Calculated properties

TaMoC2 (P4/mmm) | AM05 | calculated VBM–CBM gap 0.0 eV
Mg2 Pb1 Se3 (P-3m1, No. 164) | PBE | calculated VBM–CBM gap 1.0 eV
cubic BaF2 (Fm-3m, No. 225), uniaxially strained by +0.8% along [111] | PBE (remark: doubtful) | unit-cell parameter a 6.245 angstrom | mean NN distance 2.700 angstrom | shortest bond length from Ba to its first coordination sphere 2.700 angstrom [lab value: unstrained BaF2 (Fm-3m): a = 6.2 Å (298 K)]
Cu1 Mg1 Se2 (P3m1, No. 156) | PBE | mass per unit volume 4.279 g cm⁻³ | mean NN distance 2.458 angstrom | unit-cell parameter a 4.031 angstrom | unit-cell parameter c 6.778 angstrom | average of the 4 shortest interatomic distances from the Cu site 2.437 angstrom
ordered Hf0.25Zr0.75O2 (Cmmm, No. 65), P = 4 GPa | PBEsol | volume per atom 11 Å³ per atom
Ge1 Mo1 Si3 W1 (Amm2, No. 38), uniaxially strained by +3% along [100] | MACE-MPA-0 (machine-learned potential) | volume per atom 14 Å³ per atom
Cd1 S3 Se1 Zn3 (R3m, No. 160), uniaxially strained by -0.5% along [0001] | HSE06@PBE | calculated direct gap E_g,dir 2.554 eV
Al2 Mg1 S2 Se2 (R-3m, No. 166), (0001)-plane biaxial strain: -0.8% | PBE+D3(BJ) | volume per atom 22 Å³ per atom
Ni1 Si2 Zr1 (P4/mmm, No. 123) | PBEsol | D(E) averaged from about 0.2 eV below to about 0.2 eV above E_F 0.473 states/eV per atom
C1 Si1 Sn1 V1 (P3m1, No. 156) | PET-OMat-S (machine-learned potential) (remark: without LO-TO splitting) | maximum zone-center phonon frequency (no LO-TO splitting) 803 cm⁻¹
rutile TiO2 (P4_2/mnm, No. 136), (100)-plane biaxial strain: -0.75% | LDA | strain energy per atom 1.030 meV atom⁻¹ | mean in-plane stress σ_∥ (positive = tensile) -2.186 GPa
B2 Co1 Fe1 (P2_1/m, No. 11), uniaxially strained by +3% along [100] | PBEsol | magnetic moment per atom 0.3 μB per atom
hexagonal ZnIn2S4 (P6_3mc, No. 186), uniaxially strained by -3% along [1-100] | optB88-vdW | volume per atom 24 Å³ per atom [lab value: unstrained ZnIn2S4 (P63mc): volume = 22.63 Å³/atom (diffraction)]
As4 La3 Pt3 (I-43d, No. 220) | PET-MAD-S 1.6 (machine-learned potential) | B_0 92 GPa
ordered Cd0.5Hg0.5S (P-4m2, No. 115), uniaxially strained by +2% along [110] | PBEsol | average transverse strain -0.859 %
B2 W0.5Mo0.5 (Pm-3m, No. 221), (001)-plane biaxial strain: +1.5% | PBE+rVV10L | D(E) averaged from about 0.2 eV below to about 0.2 eV above E_F 0.536 states/eV per atom | strain energy per atom 11.69 meV atom⁻¹ | mean in-plane stress σ_∥ (positive = tensile) 7.923 GPa
GeSi5N8 (Pm) | PBE | volume per atom 11 Å³ per atom
Lu2 O3 (P-3m1, No. 164) | LDA | lowest Γ-point phonon frequency excluding acoustic modes (imaginary reported as negative) 110.5 cm⁻¹ | ⟨ε_∞⟩ 4.397 [lab value: Lu2 O3 (Ia-3): electronic permittivity = 4]
RhCo3 (Cmmm) | MACE-MPA-0 (machine-learned potential) | shear modulus (VRH average) 112.2 GPa | VRH Young's modulus 285.1 GPa | Poisson's ratio (Hill) 0.270 | isotropic aggregate V_P 6.069 km s⁻¹ | polycrystalline shear wave velocity 3.407 km s⁻¹ | Θ_D (elastic) 492.9 K
O12 Pb2 Sn1 Sr2 Ti2 Zr1 (I4mm, No. 107), -3% equibiaxial strain in (110), other strain components zero | PBEsol (remark: doubtful) | electron effective mass 0.67 m₀
As2 In4 N1 P1 (Pm, No. 6), uniaxially strained by -1.2% along [010] | GFN1-xTB (tight binding) | volume per atom 24 Å³ per atom
Ba1 Hf2 O6 Sr1 (P4/mmm, No. 123), shear strain of +2.25% between the [001] and [110] directions | PBE (remark: doubtful: the result may have an error that comes from the set-up or the analysis) | electron effective mass 0.49 m₀
spinel CdCr2O4 (Fd-3m, No. 227), (001)-layered antiferromagnetic order | PBEsol+U | largest on-site spin moment 2.922 Bohr magnetons
ordered VSe1.5Te0.5, two-dimensional crystal | PBEsol (remark: doubtful) | vacuum work function 5.0 eV
Ru5Co (P-3m1), -1.5% biaxial strain in the (0001) plane | PBE | unit-cell parameter a 2.663 angstrom | unit-cell parameter c 25.47 angstrom | mass per unit volume 11.98 g cm⁻³ | mean NN distance 2.607 angstrom | shortest bond length from Co to its first coordination sphere 2.565 angstrom | longest Co bond length in the first coordination shell 2.663 angstrom
zinc-blende Si0.5Ge0.5, (001)-plane biaxial strain: -1.5% | PBE (remark: without LO-TO splitting) | maximum zone-center phonon frequency (no LO-TO splitting) 408 cm⁻¹ [lab value: Si0.5Ge0.5 (diamond-type random alloy, Fd-3m): highest zone-centre phonon = 490 cm⁻¹ (film, 300 K, Raman scattering)]
Na1 O6 Sn2 Y1 (P4/mmm, No. 123) | SevenNet-l3i5 (machine-learned potential) (remark: without LO-TO splitting) | maximum zone-center phonon frequency (no LO-TO splitting) 731 cm⁻¹
Al3 Co1 Sc2 (P6_3/mmc, No. 194) | PBE | largest on-site spin moment 0.000 Bohr magnetons
Ni1 P1 V1 (F-43m, No. 216) | PBEsol (remark: without LO-TO splitting) | maximum zone-center phonon frequency (no LO-TO splitting) 294 cm⁻¹
In3GaS4, sheet, on the lattice of In3GaSe4 | PBEsol | mean NN distance 2.480 angstrom | distance between the outermost atomic planes 4.967 angstrom | average of the 3 shortest interatomic distances from the S site 2.512 angstrom
K3V3O8 (P-3m1) | PBE+U | largest on-site spin moment 1.830 Bohr magnetons
ordered In0.6Ga0.4As (R3m, No. 160), (11-20)-plane biaxial strain: +0.8% | PBEsol | strain energy per atom 1.117 meV atom⁻¹ | mean in-plane stress σ_∥ (positive = tensile) 0.907 GPa